DFT results

## AgCuIn2Se4 (I-4), (110) surface, ending in CuInSe2 over Se, from the bulk band edges
HSE06 hybrid DFT results
VBM depth below vacuum: 5.77 eV

## orthorhombic La$_{2}$Cu$_{2}$O$_{5}$ (010) surface (No. 55), outermost layer O, subsurface La, from the bulk band edges
HSE06 hybrid DFT results
VBM depth below vacuum: 5.51 eV

## tetragonal Sr$_{2}$Ca$_{2}$SbAsO (110) surface (No. 107), outermost layer half a layer of Ca, subsurface Sr$_{2}$SbAsO, from the bulk band edges
r²SCAN+rVV10 results
VBM depth below vacuum: 2.70 eV

## güggenite (Cu$_{2}$MgO$_{3}$), (100) facet, outermost layer Cu$_{2}$MgO$_{3}$, subsurface Cu$_{2}$MgO$_{3}$, from the bulk band edges
r2SCAN meta-GGA results
VBM depth below vacuum: 5.08 eV

## orthorhombic K$_{2}$PdS$_{2}$ (001) surface (No. 71), outermost layer K, subsurface PdS$_{2}$, from the bulk band edges
HSE06 hybrid DFT results
VBM depth below vacuum: 3.01 eV

## orthorhombic CaSnO$_{3}$ (101) surface (No. 74), outermost layer Ca, subsurface 2 O, from the bulk band edges
r2SCAN meta-GGA results
VBM depth below vacuum: 5.13 eV
expt.: CaSnO3 (Pnma): ionisation energy 8.305 eV (film, 12 nm, in situ UPS)

## monoclinic C$_{16}$H$_{14}$CaN$_{2}$O$_{4}$ (11$\bar{1}$) surface (No. 15), outermost layer O (out of COH$_{2}$), subsurface H, half a layer of H, CH$_{2}$ (out of COH$_{2}$) and C$_{3}$OH, from the bulk band edges
HSE06 hybrid DFT results
VBM depth below vacuum: 6.23 eV

## β-ThNa2F6, (10-11) surface plane, terminated by a half layer of F over F and NaF, from the bulk band edges
HSE06 hybrid DFT results
VBM depth below vacuum: 10.91 eV